Simulation summary

AgCl$_{3}$ [R$\bar{3}$m] by BEEF-vdW (remark: without LO-TO splitting) -> ω$_{max}$(Γ) 252 cm⁻¹
B2 AlIr [Pm$\bar{3}$m] by r²SCAN (remark: without LO-TO splitting) -> ω$_{max}$(Γ) 294 cm⁻¹
Pb6S5Se [P-3m1] by MACE-MPA-0 (machine-learned potential) (remark: without LO-TO splitting) -> ω$_{max}$(Γ) 260 cm⁻¹
PbHgAg$_{2}$Se$_{2}$Te$_{2}$ [Fmm2] by PBEsol (remark: without LO-TO splitting) -> ω$_{max}$(Γ) 166 cm⁻¹
K2Li2SeTe [P4mm] by LDA (remark: without LO-TO splitting) -> ω$_{max}$(Γ) 362 cm⁻¹
W5MoAl2 [P-4m2] by PBEsol (remark: without LO-TO splitting) -> ω$_{max}$(Γ) 356 cm⁻¹
SiO2 [P6322], +3.38% shear strain between [11-20] and [1-100] by PBEsol (remark: without LO-TO splitting) -> ω$_{max}$(Γ) 1228 cm⁻¹; vs experimental value: unstrained SiO2 (P42/mnm): highest zone-centre phonon 966.2 cm⁻¹ (Raman)
Nb2PtAl3 [P63/mmc] by PBEsol (remark: without LO-TO splitting) -> ω$_{max}$(Γ) 533 cm⁻¹